## La$_4$Ta$_2$O$_{11}$ in P$\bar{1}$, #2
r²SCAN results
V/N: 15 Å^3/atom

## C4Te6 in P21/c, at 2 GPa
LDA results
V/N: 23 Å^3/atom

## calcium peroxide in Fm$\bar{3}$m, #225
LDA results
V/N: 13 Å^3/atom

## C$_2$N$_2$Se in Cmce, #64, pressurized to 6 GPa
rVV10 results
V/N: 16 Å^3/atom
measured: C2N2Se (Pbca) at ambient pressure: volume = 20.38 Å³/atom (diffraction)

## C$_{14}$H$_{14}$Cl$_2$N$_2$O$_4$Pt in C2/c, #15, pressurized to 3 GPa
r²SCAN+D3(BJ) results
V/N: 9 Å^3/atom
measured: C14H14Cl2N2O4Pt (C2/c) at ambient pressure: volume = 10.99 Å³/atom (150 K, diffraction)

## antiperovskite Sc3InN in Pm-3m, +1.5% uniaxial strain along [001]
LDA results
V/N: 17 Å^3/atom
measured: unstrained Sc3InN (Pm-3m): volume = 17.60 Å³/atom (diffraction)

## RbTlAg2Te2 in P-3m1, P-3m1 order with 25% unlike pairs
GGA-PBEsol results
V/N: 31 Å^3/atom

## C$_4$HN$_5$ in P2$_1$/c, #14, pressurized to 6 GPa
rVV10 results
V/N: 10 Å^3/atom
measured: C4HN5 (P21/c) at ambient pressure: volume = 12.52 Å³/atom (110 K, diffraction)